Computed values

According to BEEF-vdW, NiPS (P3m1, trigonal) has a heat of formation of -0.1 eV/atom.
According to r2SCAN, scheelite-type YVO4 (+2% uniaxial deformation along [001], cell otherwise fixed) has a low-frequency dielectric constant of 16. In experiments on unstrained YVO4 (I41/amd), the static permittivity is 11.03 (polycrystal, microwave TE01δ resonator).
At the r2SCAN+D4 level, Cs2SeI4 (I4/mmm, tetragonal) (under biaxial strain of +3% in the (001) plane, other dimensions fixed) shows a lowest optical-branch frequency at the BZ center (negative for an imaginary mode) of 17.17 1/cm, a mean electronic dielectric constant ε_∞ of 3.425 and a n_avg (long-wavelength limit, mean over directions) of 1.851.
According to WC, ScPS2Se2 (C2, monoclinic) has a harmonic mean of the directional hole effective masses of 1.086 m₀.
According to MS-B86bl, SrFeCoSi2 (I-4m2, tetragonal) ((001) plane strained biaxially by +0.75%) has a computed energy band gap of 0.0 eV.
At the PET-MAD-S 1.6 (machine-learned potential) level, Ba2MgF6 (I4/mmm, tetragonal) shows a heat of formation of -4.1 eV/atom.
According to HISS, Zr2NiIn (P4/mmm, tetragonal) has a B_0 of 122 GPa.
At the rVV10 level, Fr6O2IBr (P-6m2, hexagonal) (remark: doubtful: it includes the strain energy of another functional's geometry) shows a ΔE_mix vs. P63/mmc Fr3OI and P63/mmc Fr3OBr of 2.155 meV per atom.
According to r2SCAN, NiCuAl (Cmcm, orthorhombic) ((010) plane strained biaxially by +2.4%) has a mean density of states in a window of roughly ±0.2 eV centred on E_F of 0.289 states/eV per atom, a ΔE vs. the undeformed cell of 11.69 meV per atom and an avg. in-plane stress (+ = tension) of 6.428 GPa.
According to PBEsol, Sc2TiMnAu8 (I4/mmm, tetragonal) has a heat of formation of -0.6 eV/atom.
According to r2SCAN, MgLaCuAu (R3m, rhombohedral) has a mean density of states in a window of roughly ±0.2 eV centred on E_F of 0.644 states/eV per atom, an average band velocity magnitude at E_F of 5.065 10⁵ m/s, a Drude ħω_p (rms average over x, y and z) of 4.922 eV, a ħω_p,ab of 5.540 eV, a Drude ħω_p (c-axis component) of 3.363 eV and an orientation-averaged ρλ product of 12.03 10⁻¹⁶ Ω m².
At the PET-OMat-S (machine-learned potential) level, Pb6SSe4Te (P3m1, trigonal) shows a lowest optical-branch frequency at the BZ center (negative for an imaginary mode) of 14.37 1/cm.
At the HSE06 level, ZnGeN2 (I-42d, tetragonal) ((001) plane strained biaxially by -1%) shows a computed energy band gap of 3.1 eV. Measurements on unstrained ZnGeN2 (Pna21) find a band gap of 3.2 eV (powder, diffuse reflectance at room temperature).
At the r2SCAN level, In3GaAs4 (P-4m2) (-0.75% biaxial strain in the (110) plane) (remark: without LO-TO splitting) shows an ω_max(Γ) of 248 1/cm.
According to PBEsol, MgP2 (I4_122, tetragonal) has a harmonic mean of the directional hole effective masses of 0.304 m₀, a Voigt–Reuss–Hill shear modulus of 20.80 GPa, a VRH-averaged elastic modulus E of 54.56 GPa, an elastic stiffness coefficient c11 of 55.71 GPa and an elastic stiffness coefficient c12 of 43.35 GPa.
At the rVV10 level, 1T-PdSe2 shows an atomic volume of 21 Å³/atom. Experiment gives PdSe2 (Pbca) a volume of 21.20 Å³/atom (diffraction).
According to HSE06, Cs2ClBr (P4/mmm) has a computed energy band gap of 5.7 eV.
At the PBEsol level, Mn3Ga2Al (Cmmm, orthorhombic) (+1.5% shear, axes [010] and [001]) shows a computed energy band gap of 0.0 eV.
At the AM05 level, ZrTiZnN (P2/m, monoclinic) shows a mean density of states in a window of roughly ±0.4 eV centred on E_F of 0.564 states/eV per atom.
According to PBE0, LiCaCoH6 (F-43m, cubic) ((110) plane strained biaxially by -2%) has a computed E_g (direct) of 5.248 eV.
At the r2SCAN level, Sc3Pd2Ni (P4/mmm, tetragonal) shows a mean density of states in a window of roughly ±0.2 eV centred on E_F of 0.588 states/eV per atom, a Drude ħω_p (rms average over x, y and z) of 6.202 eV, a ħω_p,ab of 6.223 eV, a Drude ħω_p (c-axis component) of 6.160 eV, an orientation-averaged ρλ product of 8.515 10⁻¹⁶ Ω m² and a product of resistivity and electron mean free path in the ab plane of 8.291 10⁻¹⁶ Ω m².
At the PBEsol level, La2ZnGa (P4/mmm, tetragonal) shows an orientation-averaged ρλ product of 11.98 10⁻¹⁶ Ω m², a product of resistivity and electron mean free path in the ab plane of 11.25 10⁻¹⁶ Ω m², a c-axis resistivity–mean free path product of 13.74 10⁻¹⁶ Ω m², a ν_VRH of 0.302, a longitudinal sound speed in the polycrystalline material of 3.582 km/s and a polycrystalline transverse sound velocity of 1.908 km/s.
According to MACE-MPA-0 (machine-learned potential), LaZn2Al2 (P4/mmm, tetragonal) (at the lattice parameters of SrZn2Al2) has a lowest optical-branch frequency at the BZ center (negative for an imaginary mode) of 97.32 1/cm.
At the r2SCAN+D3(BJ) level, CsZnSbBr6 (P312) (remark: doubtful) shows a harmonic mean of the directional hole effective masses of 5.413 m₀.
According to HSE06, Cd4Bi (P-3m1, trigonal) (remark: without LO-TO splitting) has an ω_max(Γ) of 128 1/cm.
At the HSE12s level, scheelite-type LuVO4 (external pressure of 5 GPa) shows a computed energy band gap of 4.8 eV. Experimentally, LuVO4 (I41/amd) at ambient pressure has a band gap of 3.8 eV (single crystal).
At the r2SCAN level, ZnSiN2 (P3m1, trigonal) (-0.75% uniaxial strain parallel to [11-20]) shows a ΔE vs. the undeformed cell of 0.569 meV per atom and a uniaxial tensile stress (negative in compression) of -2.171 GPa.
At the PBEsol level, PtAu2Zn (P4/mmm, tetragonal) (at the lattice parameters of NiAu2Zn) (remark: doubtful) shows an average band velocity magnitude at E_F of 6.395 10⁵ m/s.
At the r2SCAN level, tetragonal PbTiO3 (P4mm, tetragonal) ((100) plane strained biaxially by +3%) shows an atomic volume of 14 Å³/atom. Experiment gives unstrained PbTiO3 (P4mm) a volume of 12.66 Å³/atom (90 K, diffraction).
At the r2SCAN+D3(BJ)-ATM level, In3Li (Pm-3m, cubic) shows an atomic volume of 22 Å³/atom.
According to MACE-MPA-0 (machine-learned potential), MnFeCo6B4 (Amm2, orthorhombic) has a B_0 of 207 GPa.
At the HSE06 level, TlSbF6 (R-3m, rhombohedral) (+4.5% shear, axes [1-100] and [11-20]) shows a computed E_g (direct) of 5.769 eV.